Computed values

At the r2SCAN+U level, Li₄Cr₅Ti₃O₁₆ (space group P2/m) shows a cell volume per atom of 10 A^3/atom. At the r2SCAN+rVV10 level, Ti₂Bi (space group I4/mmm) shows a cell volume per atom of 20 A^3/atom. According to r2SCAN+rVV10, Nd₄Sb₃ (space group I4̄3d) has a cell volume per atom of 30 A^3/atom. Experimentally, it has a volume of 29.38 Å³/atom (diffraction). According to DFT-r2SCAN, MoIr3 (space group P63/mmc) has a cell volume per atom of 14 A^3/atom. Measurements on MoIr3 (P63/mmc) find a volume of 14.29 Å³/atom (diffraction). At the DFT-PBEsol level, LiVAs (space group P4/nmm) shows a cell volume per atom of 15 A^3/atom. At the DFT-r2SCAN level, Nd₄Cd₃ (space group R3̄) shows a cell volume per atom of 29 A^3/atom. At the DFT-r2SCAN level, Sc2Ir (space group Fd-3m) shows a cell volume per atom of 19 A^3/atom. According to r2SCAN+rVV10, TaSbO₄ (space group I4₁/amd) has a cell volume per atom of 15 A^3/atom. Experimentally, TaSbO4 (Pnna) has a volume of 13.37 Å³/atom (diffraction). According to DFT-r2SCAN, Zr₃Sn₄Sb₂ (space group C222) has a cell volume per atom of 23 A^3/atom. At the DFT-r2SCAN level, Fe2MoAl (space group Fm-3m) shows a cell volume per atom of 13 A^3/atom. At the r2SCAN+U level, CuZn₂V₂O₈ (space group P1̄) shows a cell volume per atom of 12 A^3/atom. According to r2SCAN+rVV10, thallium indium disulfide-III has a cell volume per atom of 24 A^3/atom. When it is measured, the volume is 23.63 Å³/atom (diffraction). According to r2SCAN+U, calcite-type vanadium borate has a cell volume per atom of 9 A^3/atom. In the lab, it shows a volume of 8.64 Å³/atom (diffraction). According to DFT-PBEsol, Zr₄AlN₂ (space group P6₃/mmc) has a cell volume per atom of 16 A^3/atom. At the DFT-HSE06 level, La₄Si₃ (space group I4̄3d) shows a cell volume per atom of 29 A^3/atom. At the DFT-r2SCAN level, Ti₃Ta₂C₄ (space group P3̄m1) shows a cell volume per atom of 11 A^3/atom.